DFT results

1. CH₄N₂Se (P-42₁m), +3% biaxial strain in the (001) plane: HSE06+D3 cell volume per atom 14.8 Å3/atom
2. BaMgS2 (Pmmn): PBEsol cell volume per atom 24.7 Å3/atom
3. PbSn2ZnS4 (P2/m): LDA density of states within about 0.2 eV of the Fermi energy 0.083 states/eV per atom
4. triuranium octaoxide (U₃O₈) (Cmmm), +2.25% biaxial strain in the (010) plane: HSE06 max. atomic spin moment m_s 0.848 μ_B, E_strain 18.69 meV per atom, average in-plane stress (tensile positive) 8.438 GPa
5. ordered Ge₀.₅Si₂.₅N₄ (F-43m): HSEsol calculated direct band gap 4.813 eV
6. parawollastonite-type cadmium metasilicate, +1% uniaxial strain along [010]: HSEsol (remark: doubtful) m_h* (harmonic average over directions) 3.376 m_e
7. TiGeO4 (C2/m): SevenNet-0+D3(BJ) (machine-learned potential) cell volume per atom 11.1 Å3/atom
8. ordered Ba₀.₅Ca₀.₅Ta₀.₅Nb₀.₅O₃ (F-43m): PBEsol density of states within about 0.2 eV of the Fermi energy 0.252 states/eV per atom
9. C₄OZr₅ (R-3m): r²SCAN lattice parameter along the a axis 3.326 Å, length of lattice vector c 40.54 Å, theoretical density 6.673 g/cm³, avg. NN distance r_NN 2.304 Å
10. AgSnGe2Te4 (P2/m), +1.5% uniaxial strain along [010], other dimensions held: PBEsol density of states within about 0.2 eV of the Fermi energy 0.443 states/eV per atom, E_strain 1.692 meV per atom, uniaxial tensile stress (negative in compression) 1.334 GPa
11. In5GaSb5As (P3m1): r²SCAN lattice parameter along the a axis 4.538 Å, length of lattice vector c 22.25 Å, theoretical density 5.555 g/cm³, avg. NN distance r_NN 2.744 Å, shortest As–X distance (X in the first shell) 2.647 Å, maximum first-shell bond length around arsenic 2.732 Å
12. PdPtS₆Si₂ (Cm): HSE12 calculated bandgap energy 2.71 eV
13. HI₂Lu (P6₃/mmc), +0.8% uniaxial strain along [11-20]: HSE06+BSE refractive index at λ = 589 nm from the Bethe–Salpeter equation 2.590
14. CuNi (Pm-3m): revTPSS density of states within about 0.2 eV of the Fermi energy 1.549 states/eV per atom, average electron speed at the Fermi level 1.910 10⁵ m/s, spin polarisation of the electronic states near the Fermi level -52.67 %, max. atomic spin moment m_s 0.202 μ_B
15. CoFe₃Mn₂ (C2/m), -0.8% biaxial strain in the (001) plane: r²SCAN calculated bandgap energy 0.00 eV
16. barium iridate (BaIrO₃) (P6₃/mmc): r²SCAN cell volume per atom 14.6 Å3/atom; vs measured: BaIrO3 (Pm-3m): volume = 13.79 Å³/atom (diffraction)
17. LiSe₂V (R3m), -0.75% biaxial strain in the (0001) plane: PET-OMAD-S (machine-learned potential) cell volume per atom 16.2 Å3/atom
18. AuBa₂La (Pmmn): PBEsol enthalpy of formation -0.23 eV atom⁻¹
19. AgK₅O₂Se (P4/mmm), +1% uniaxial strain along [001]: HSE06 mean transverse normal strain -0.294 %
20. C₃HfSiV₃ (R3m), on the lattice of HfTa3C3Si: r²SCAN density of states within about 0.2 eV of the Fermi energy 0.790 states/eV per atom
21. ordered TaGa₀.₇₅Al₀.₂₅ (Pmm2), +1.5% uniaxial strain along [001]: PBEsol cell volume per atom 16.1 Å3/atom
22. Al₃ReSi₂Zr₃ (P-62m), +3% uniaxial strain along [0001], other dimensions held: vdW-DF3-opt2 calculated bandgap energy 0.00 eV
23. ordered Mg₀.₅Zn₀.₅ZrPt₂ (R-3m): r²SCAN cell volume per atom 16.9 Å3/atom
24. FeNiPt₆ (P4/mmm), +1% biaxial strain in the (001) plane: r²SCAN density of states within about 0.2 eV of the Fermi energy 0.851 states/eV per atom, max. atomic spin moment m_s 3.602 μ_B